Calculated properties

crystal; symmetry; system; functional; mean atomic volume [Å3/atom]; expt.
InGa2BSb4; R3m, rhombohedral; at 4 GPa; r2SCAN+SOC; 26.0; -
CaTiGe2O7; C2, monoclinic; -; rigid-ion Morse (force field); 12.7; -
C6H18Cr2N12; R-3, rhombohedral; +1.6% uniaxial deformation along [1-100]; r2SCAN+rVV10; 10.1; -
C18H10Cl2N2O4; P21/c; at 3 GPa; rVV10; 9.0; C18H10Cl2N2O4 (P21/c) at ambient pressure: volume 10.73 Å³/atom (300 K, diffraction)
CsLuTe2; P63/mmc; -; HSE06; 38.4; -
Sc4TaP5; Immm; -; r2SCAN; 18.0; -
MgZrTe2; P6_3/mmc, hexagonal; -; mBEEF; 24.9; -
Hg3Zn2S5; R3m; +1% biaxial strain in the (11-20) plane; Stillinger-Weber (force field); 23.1; -